Simulation summary

With r2SCAN, we obtain for alpha-FeSi2 an a-axis lattice constant of 2.680 Å, a unit-cell edge length c of 5.108 Å, a density of 5.072 g/cc, a mean NN distance of 2.340 Å, a distance from iron to the closest atom in its first coordination shell of 2.347 Å and a longest Fe–neighbour distance in the first coordination sphere of 2.347 Å. Measurements on it find a = 2.69, c = 5.13 Å (α) and a density of 4.99 g/cm³ (ferdisilicite (tetragonal)).

With PET-OMat-S (machine-learned potential), we obtain for Sr2RhAuN (P4/mmm) a frequency of the lowest Γ-point optical mode (negative values denote imaginary frequencies) of 40.55 1/cm.

With PBEsol, we obtain for cubic Hf2MoCu (No. 225) a B0 of 162 GPa.

Calculations on hexagonal HfB2 with WC yield a cell volume per atom of 10 Å3/atom. Experiment gives HfB2 (P6/mmm) a volume of 9.90 Å³/atom (diffraction).

Calculations on hexagonal YSH (No. 194) ((11-20)-plane biaxial strain: -1%) with PBEsol (remark: without LO-TO splitting) yield a highest-frequency Γ mode without LO–TO splitting of 1250 1/cm.

With HSE06, we obtain for tetragonal HgSnAs2 (No. 122) a cell volume per atom of 28 Å3/atom.

With PBEsol, we obtain for zinc-blende GaN (F-43m) (+3.6% shear strain between [110] and [001]) a calculated minimum direct band gap of 1.598 eV. As measured, unstrained GaN (cubic, F-43m) has a band gap of 3.3 eV.

Calculations on tetragonal PtCu2Al (No. 119) with PBEsol yield a θD from the mean sound velocity of 323.5 K.

With r2SCAN, we obtain for tetragonal CaNiAgSi2 (No. 119) (remark: without LO-TO splitting) a highest-frequency Γ mode without LO–TO splitting of 395 1/cm.

With r2SCAN, we obtain for rhombohedral RbCoF6 (No. 166) (at the lattice parameters of RbIrF6) a mean NN distance of 1.915 Å and a ⟨d⟩ from the Co site to its 6 NNs of 1.751 Å.

With SevenNet-l3i5 (machine-learned potential), we obtain for hexagonal HfNiC (No. 189) a cell volume per atom of 11 Å3/atom.

Calculations on orthorhombic BeCd2O3 (No. 44) (under biaxial strain of -2.4% in the (001) plane, other dimensions fixed) with MS1 yield a strain energy per atom of 12.81 meV/atom and a mean in-plane stress σ∥ (positive = tensile) of -6.767 GPa.

Calculations on ZnCrP2O7 (P1) with SevenNet-l3i5 (machine-learned potential) (remark: without LO-TO splitting) yield a highest-frequency Γ mode without LO–TO splitting of 1125 1/cm.

Calculations on tetragonal ScPd2Cu (No. 123) with PET-OMat-S (machine-learned potential) yield a formation energy from the elements of -0.7 eV per atom.

Calculations on rhombohedral InAl5N4As2 (No. 146) with r2SCAN yield a frequency of the lowest Γ-point optical mode (negative values denote imaginary frequencies) of 103.2 1/cm, an ε∞ (isotropic average) of 6.323 and a polarization-averaged long-wavelength refractive index of 2.514.

With PET-OMat-S (machine-learned potential), we obtain for orthorhombic Nb2VAlN2 (No. 44) a cell volume per atom of 13 Å3/atom.